Simulation summary

| Formula | Symmetry | Case | Method | Remark | Result | experimental value |
|---|---|---|---|---|---|---|
| FePd | R-3m | - | PBE | - | density of states within about 0.2 eV of the Fermi level 0.910 states/eV per atom; mean Fermi velocity 3.729 10⁵ m/s; spin polarisation near the Fermi level -69.11 %; largest spin moment on one atom 2.918 μB | FePd (CuAu type, P4/mmm): ordered moment = 2.9 μB (for Fe, ordered state) |
| Ca1 F2 Hf1 O2 | R3m, no. 160 | neutral vacant calcium site (Va_Ca), 24-atom supercell, referenced to the pure elements | PET-OMat-S+D3(BJ) (machine-learned potential) | - | formation energy 10.02 eV | - |
| As1 In5 P2 Sb2 | P1, no. 1 | neutral vacant indium site (Va_In) (site 2 of 5), 30-atom supercell, referenced to the pure elements | PBE+D3 | doubtful: it includes the strain energy of another functional's geometry | formation energy 2.17 eV | - |
| S1 Sb2 Te2 | R3m, no. 160 | - | PET-OMAD-S+D3(BJ) (machine-learned potential) | - | volume 27.0 Å³ per atom | - |
| Fe2 Ni1 Ru1 (1 1 0) | P4/mmm, no. 123 | 6.3 Å slab | PBE | - | work function 4.70 eV | - |
| BVS4 | I-4 | (100) surface, 10.1 Å film | PBE | doubtful: the gap is so narrow that the bands may be crossed or inverted | computed band gap 0.11 eV | - |
| B1 InP | - | silicon on the phosphorus site (Si_P), substituted fraction x = 1/16 | RPBE | doubtful | density of states within about 0.4 eV of the Fermi level 0.480 states/eV per atom | - |
| BaSnGe2 | Cmcm | (001) surface, 10.4 Å film | r2SCAN | - | surface energy 0.34 J/m² | - |
| InGa2PSb2 | Imm2 | (010) surface, 6.4 Å film | PBEsol | - | surface energy 0.62 J/m² | - |
| Hf2N2O | C2/m | (100) surface, 17.8 Å film | r2SCAN | - | computed smallest direct gap 2.492 eV | - |
| Na3Li5Se4 | P-43m | - | MACE-MPA-0 (machine-learned potential) | - | elastic Debye temperature 277.1 K | - |
| Ag3 Nb1 S3 Te1 | R3m, no. 160 | - | PET-OMAD-S (machine-learned potential) | - | volume 27.1 Å³ per atom | - |
| As2 Mg1 Sn1 (11-20) | R3m, no. 160 | 4.3 Å slab | r2SCAN | - | ionization energy 5.64 eV | - |
| Cd1 Sm1 (1 1 0) | Pm-3m, no. 221 | 5.5 Å slab | PBEsol | - | density of states within about 0.2 eV of the Fermi level 3.047 states/eV per atom; spin polarisation near the Fermi level 72.88 %; largest spin moment on one atom 6.157 μB | - |
| C1 Ta1 (1 1 0) | F-43m, no. 216 | 6.8 Å slab | r2SCAN | - | ionization energy 4.33 eV | - |
| Co1 Ni2 Si6 (1 1 0) | Immm, no. 71 | 9.3 Å slab | LDA | doubtful | density of states within about 0.2 eV of the Fermi level 0.172 states/eV per atom | - |
| Hf2 S1 Se1 Te4 Zr1 | Cm, no. 8 | - | optB88-vdW | - | density of states within about 0.4 eV of the Fermi level 0.214 states/eV per atom | - |
| Mo1 Ti1 | - | (010) slab, ~12 Å slab cut parallel to {110} of the cubic parent structure, with Ni occupying the outermost Ti sites | PBE | - | mean distance to the nearest neighbour 2.563 Å; height between the outermost atoms 8.661 Å; distance from a replaced site to the nearest atom of the rest of the film 2.490 Å | - |
| C1 Ge6 Si1 | P3m1, no. 156 | - | GFN1-xTB (tight binding) | - | density of states within about 0.4 eV of the Fermi level 0.146 states/eV per atom | - |
| RhGe | Pnma | - | PBE | - | formation energy -0.54 eV per atom | formation enthalpy = -113.8 kJ/mol (direct synthesis calorimetry) |
| 2H-WTe2 | - | ultrathin sheet, 2-layer slab | optB88-vdW | - | ionization energy 4.67 eV | - |
| alpha-NiS (11-20) | - | 6.8 Å slab | PBEsol | - | computed band gap 0.00 eV | bulk NiS (hexagonal NiAs-type, low-temperature phase, P63/mmc): band gap = 0.15 eV (single crystal, optical reflectivity) |
| Ag1 Al6 Au1 Hf4 | C2/m, no. 12 | neutral vacant aluminum site (Va_Al) (next to 4 Al and 2 Au), periodic cell with 36 atoms | PBEsol | - | mean outward shift of the defect site's first shell of neighbours -0.130 Å; largest shift of a host atom 0.165 Å | - |
| C2 Cu2 Mg1 Zr1 | P4/mmm, no. 123 | nitrogen on the carbon site (N_C), dopant: N, 25% | SCAN | - | density of states within about 0.4 eV of the Fermi level 0.390 states/eV per atom | - |